Computed values

At the r2SCAN+SOC level, PbGe3Si (Imm2) (-1.5% uniaxial strain along [010]) shows a density of states within about 0.2 eV of the Fermi level of 0.068 states/eV per atom. According to optB88-vdW, NiAgIn (F-43m) has a density of states within about 0.2 eV of the Fermi level of 0.535 states/eV per atom and a mean Fermi velocity of 7.142 10⁵ m/s. At the HSE06 level, In3SnPb2Sb3 (R3) shows a bulk modulus of 31 GPa. At the HSE06 level, Cl$_4$Cs$_2$F$_2$Ge (I4/mmm) (biaxially strained by +3% in the (001) plane) shows a calculated band gap of 4.7 eV. According to LDA, CoMn8 (I4/mmm) (on the lattice of CoNi8) has a magnetic moment of 0.0 μB/atom. At the MS-B86bl level, InTa$_7$ (Fm-3m) shows a formation energy of 0.2 eV/atom. At the r2SCAN level, Ag$_3$Au (I4/mmm) (-3% (001) biaxial strain, out-of-plane dimension fixed) shows a calculated band gap of 0.0 eV. Experimentally, BiInO3 (Pnma) has a volume of 13.99 Å³/atom (diffraction). At the rev-vdW-DF2 level, bismuth indate (Pnma) shows a volume of 14 Å³/atom.